Simulation summary

Formula  Symmetry  Case  Functional  Remark  Result  experiment
Heusler LiAg₂In  Fm3̄m, cubic  -  PBE  -  electronic density of states near the Fermi level (within about 0.2 eV) 0.288 states/eV per atom; Fermi velocity averaged over the Fermi surface 12.21 10⁵ m/s  -
GeSi4C  P3m1  neutral Si vacancy (site 3 of 4), 24-atom cell  PBE  -  electronic density of states near the Fermi level (within about 0.4 eV) 0.199 states/eV per atom  -
4H-SnS2  P63mc  sheet, 2 layers  PBE0@PBE  -  ionisation energy 7.63 eV  SnS2 (P-3m1): ionisation energy = 6.44 eV (single crystal, 300 K, slight surface contamination, possible band bending, XPS)
Mg3AsP  Cmme  -  PBEsol  doubtful: the cell and its end members may not have kept one structure  mixing energy relative to Mg₃P₂ and Mg₃As₂ in the Pn3̄m structure 1.055 meV atom⁻¹  -
TaWSSe3  Pm  -  r2SCAN+rVV10  doubtful: it includes the strain energy of another functional's geometry  heat of formation -0.83 eV per atom  -
ZrSi2  Fddd  (110) surface, 6.6 Å film  PBEsol  -  work function φ 3.62 eV  ZrSi2 (Cmcm): work function = 3.95 eV
orthorhombic germanium monosulfide  -  isolated sheet, 2-layer-thick film  HSE06@PBE  -  computed minimum direct band gap 2.155 eV  bulk GeS (Pnma): smallest direct gap = 1.6 eV (single crystal, room-temperature absorption)
Cs₂NiF₆ (cesium hexafluoronickelate(IV))  Fm3̄m, cubic  (110)-oriented surface, t_film = 9.4 Å  PBE  -  ionisation energy 7.21 eV  -